When In2PAs [P-4m2] is calculated with DFT (PBEsol), the bulk modulus B is 58 GPa.

When ZnSO4 (orthorhombic, Pnma) is measured, the density is 3.8 g/cm³ (298 K). We ran DFT (PBEsol) on ZnSO4 [F-43m] and found that its lattice parameter along the a axis is 7.800 Å, its mass density is 2.260 g/cm³ and its average distance from each atom to its closest neighbor is 1.545 Å.

When a sheet of VMoS4 is calculated with DFT (r2SCAN), the electronic density of states near the Fermi level (within about 0.2 eV) is 0.483 states/eV per atom.

We ran DFT (PBE) on Sr2ZrGeO6 [C2/m] and found that its E_form is -2.77 eV atom⁻¹.

We ran DFT (PBE) on Nb4Ta2CN2 [C2] and found that its electronic density of states near the Fermi level (within about 0.2 eV) is 0.333 states/eV per atom.

We ran BLYP on GaNiMn2N [P4/mmm] and found that its electronic density of states near the Fermi level (within about 0.2 eV) is 0.658 states/eV per atom, its spin polarization near the Fermi level is -0.06 % and its highest spin magnetic moment among all atomic sites is 2.048 μ_B.

Experiment gives MgO (Fm-3m) a volume of 9.35 Å³/atom (300 K, diffraction). When h-MgO [P63/mmc] is calculated with SCAN, the average volume per atom is 10.9 Å^3/atom.

When AgW2 [Fmmm] (-0.75% axial strain in the [100] direction) is calculated with DFT (PBE), the average volume per atom is 16.6 Å^3/atom.

When Ti2ZrBa3O9 [P4mm] (+2.4% axial strain in the [100] direction) is calculated with rev-vdW-DF2, the calculated lowest direct bandgap is 1.987 eV.

When Hg2SbI [P3m1] is calculated with DFT (PBEsol), the electronic density of states near the Fermi level (within about 0.2 eV) is 0.381 states/eV per atom and the average Fermi velocity is 6.835 10⁵ m/s.

When Sn8AuPd [C222] (+0.8% axial strain in the [010] direction) is calculated with DFT (PBEsol), the average volume per atom is 24.2 Å^3/atom.

We ran DFT (PBE) on Zr2LaNaO6 [P4/mmm] (at p = 8 GPa) (remark: doubtful) and found that its average electron effective mass is 0.61 m_e.